{"compound": "Pd3Au7", "space_group": "No. 12", "method": "r2SCAN", "energy of formation [eV/atom]": -0.09}
{"compound": "LaEu2", "space_group": "No. 166", "method": "r2SCAN+rVV10", "bulk modulus [GPa]": 17}
{"compound": "Rb2SrXeO6", "space_group": "Fm-3m", "method": "r2SCAN", "net moment [μB/atom]": 0.00}
{"compound": "Mg6Cr2RhV9O24", "space_group": "No. 12", "method": "r2SCAN", "energy of formation [eV/atom]": -2.64}
{"compound": "HfNi10ZnGa8", "space_group": "No. 87", "system": "(3 1 2) slab", "method": "r2SCAN", "adsorption energy of whole CH4 in r2SCAN [eV]": -0.33}
{"compound": "SrCa2Al2N4", "space_group": "No. 9", "method": "an estimate of Ce³⁺'s light (PBEsol ΔSCF and a learned potential's force constants)", "estimated Stokes shift of Ce³⁺ [eV]": 0.29, "estimated width of each of Ce³⁺'s two emission bands at 300 K [meV]": 223}
{"compound": "KIn4", "space_group": "No. 139", "system": "H_i", "method": "r2SCAN", "remark": "in a cell of 10 atoms", "binding energy of one added H atom [eV]": -0.35, "volume that one added H atom takes up [Å³]": 10.6}
{"compound": "copper(II) chromate (CuCrO4)", "space_group": "No. 4", "method": "r2SCAN+U+rVV10", "volume [Å³/atom]": 11.5}
{"compound": "thallium metaborate (TlBO2)", "space_group": "No. 76", "method": "r2SCAN+rVV10", "energy of formation [eV/atom]": -1.98}
{"compound": "LaCoSn2", "space_group": "No. 63", "method": "r2SCAN", "density [g/cm³]": 7.57, "energy above competing phases [meV/atom]": 25, "cohesive energy [eV/atom]": 4.31, "states at Fermi level [per eV per atom]": 0.23}
{"compound": "CuGeAsTe", "space_group": "No. 10", "method": "r2SCAN+rVV10", "volume [Å³/atom]": 23.8}
{"compound": "CsSbSe2", "space_group": "No. 15", "method": "r2SCAN", "net moment [μB/atom]": 0.00}
{"compound": "CoPdO2", "space_group": "C2/m", "method": "r2SCAN+U", "net moment [μB/atom]": 0.00}
{"compound": "MgZn7O8", "space_group": "No. 8", "method": "HSE06", "volume [Å³/atom]": 11.9}
{"compound": "CuMg24Zn4V3O32", "space_group": "No. 71", "method": "r2SCAN+U", "energy of formation [eV/atom]": -2.70}
{"compound": "AgHg2AlTe4", "space_group": "I-42m", "system": "(001) surface", "method": "r2SCAN", "ionization energy [eV]": 5.33}
{"compound": "UGe7V8O32", "space_group": "Fmm2", "method": "r2SCAN+U", "density [g/cm³]": 5.80, "energy above competing phases [meV/atom]": 26}
{"compound": "CoPt3Al4", "space_group": "No. 229", "method": "r2SCAN", "volume [Å³/atom]": 13.8}
{"compound": "CdBe3Se4", "space_group": "No. 4", "method": "HSEsol", "calculated band gap [eV]": 3.72}
{"compound": "CsZr3Te2", "space_group": "No. 129", "system": "scheme: MBD-FI, parts: layers", "method": "HSE06+TS", "remark": "unreliable with an alkali metal", "exfoliation energy in HSE06+TS [meV/Å²]": 36.4}
{"compound": "Lu16O23", "space_group": "No. 1", "method": "r2SCAN", "density [g/cm³]": 9.46, "energy above competing phases [meV/atom]": 14, "cohesive energy [eV/atom]": 7.23}
{"compound": "CaNd2Os3Si9", "space_group": "I4mm", "method": "r2SCAN", "volume [Å³/atom]": 17.8}
{"compound": "cubic calcium metatantalate", "method": "r2SCANh", "energy of formation [eV/atom]": -3.21}
{"compound": "Pt2ZrAl", "space_group": "P63/mmc", "system": "(10-16) surface", "method": "r2SCAN", "work function [eV]": 3.87}
{"compound": "Mg12TeS11", "space_group": "No. 47", "method": "r2SCAN", "density [g/cm³]": 2.91, "energy above competing phases [meV/atom]": 38, "cohesive energy [eV/atom]": 3.89}
{"compound": "InGa3Te4", "space_group": "No. 6", "system": "(2 0 -1) slab", "method": "r2SCAN+rVV10", "surface energy [J/m2]": 0.12}
{"compound": "Co16MoO6(TeO4)(TeO6)3(TeO3)3", "space_group": "No. 1", "method": "r2SCAN+U+rVV10", "exfoliation energy [meV/Å²]": 23.7}
{"compound": "fcc aluminum", "method": "r2SCAN", "volume [Å³/atom]": 15.9, "experiment": "volume 16.60 Å³/atom (diffraction)"}
{"compound": "RbLa4Sb2AsTe2", "space_group": "No. 160", "method": "r2SCAN+rVV10", "volume [Å³/atom]": 35.9}
{"compound": "CaAl3", "space_group": "No. 166", "system": "(0001) slab", "method": "r2SCAN", "surface energy [J/m2]": 0.91}
{"compound": "Na5Mo7Si4N18", "space_group": "No. 156", "method": "r2SCAN", "density [g/cm³]": 5.24, "energy above competing phases [meV/atom]": 27, "cohesive energy [eV/atom]": 5.15, "states at Fermi level [per eV per atom]": 0.26}
{"compound": "Fe2Sn2Si", "space_group": "No. 67", "method": "r2SCAN", "largest atomic moment [μB]": 2.31, "magnetisation [T]": 0.00, "size of the spin polarisation at Fermi level [%]": 0.00, "lead of parallel spins over the best other order [meV per magnetic atom]": -36}